Calculated properties

Ga8SnGeO16 [P-1], -3% biaxial strain in the (010) plane by DFT-r2SCAN -> lattice constant a 5.933 Å, unit-cell edge length b 6.505 Å, c-axis length 7.803 Å, crystallographic density D_x 5.823 g/cc, mean distance to the closest neighbouring atom 1.851 Å, shortest Sn nearest-neighbour distance 1.964 Å
hexagonal molybdenum phosphide, -1.6% biaxial strain in the (0001) plane by DFT-PBE -> lattice constant a 3.189 Å, c-axis length 3.227 Å, crystallographic density D_x 7.414 g/cc, mean distance to the closest neighbouring atom 2.448 Å, shortest P nearest-neighbour distance 2.448 Å, maximum distance from P to its first-shell neighbors 2.448 Å; vs measured: unstrained MoP (P-6m2): density 7.5 g/cm³; unstrained MoP (WC type, P-6m2): a = 3.23, c = 3.2 Å
ErNdNiP2 [P63mc] by DFT-PBE -> lattice constant a 3.986 Å, c-axis length 14.39 Å
Ga4Te3S [P3m1] by PBE+D3(BJ) -> lattice constant a 3.974 Å, c-axis length 16.25 Å, crystallographic density D_x 5.184 g/cc, mean distance to the closest neighbouring atom 2.523 Å, shortest Te nearest-neighbour distance 2.648 Å, maximum distance from Te to its first-shell neighbors 2.654 Å
orthorhombic MnNiSi by DFT-PBE -> lattice constant a 5.831 Å, unit-cell edge length b 3.554 Å, c-axis length 6.891 Å; vs measured: a = 5.901, b = 3.606, c = 6.902 Å (on the paper's own axes)
Ti2CGe MAX phase [P63/mmc], -0.75% uniaxial strain along [0001] by DFT-PBEsol -> lattice constant a 3.061 Å, c-axis length 12.79 Å, crystallographic density D_x 5.770 g/cc, mean distance to the closest neighbouring atom 2.257 Å, shortest Ti nearest-neighbour distance 2.106 Å, maximum distance from Ti to its first-shell neighbors 2.106 Å; vs measured: unstrained Ti2CGe (P63/mmc): a = 3.078 Å (powder), density 5.68 g/cm³ (theoretical density from lattice parameters)
CdMn3Se4 [P3m1], +0.8% biaxial strain in the (0001) plane by DFT-PBE -> lattice constant a 4.288 Å, c-axis length 13.61 Å, crystallographic density D_x 4.546 g/cc, mean distance to the closest neighbouring atom 2.579 Å, shortest Se nearest-neighbour distance 2.549 Å, maximum distance from Se to its first-shell neighbors 2.686 Å
MgZnCrO4 [P4322] by PBE+U -> lattice constant a 6.009 Å, c-axis length 8.479 Å
TaTe4 [P4/mcc] by DFT-PBEsol -> lattice constant a 6.480 Å, c-axis length 6.776 Å, crystallographic density D_x 8.068 g/cc, mean distance to the closest neighbouring atom 2.862 Å; vs measured: a = 6.51, c = 6.81 Å (powder X-ray diffraction)
Ag2Mn2OF6 [Fd-3m] by PBE+U -> lattice constant a 10.69 Å
MnRuZn3Sn2 [Pnma] by DFT-PBE -> lattice constant a 8.254 Å, unit-cell edge length b 4.239 Å, c-axis length 13.68 Å
InAl2PAs2 [Cm] by DFT-PBEsol -> lattice constant a 13.45 Å, unit-cell edge length b 4.052 Å, c-axis length 5.739 Å, crystallographic density D_x 4.100 g/cc, mean distance to the closest neighbouring atom 2.434 Å, β (conventional cell) 115.1 deg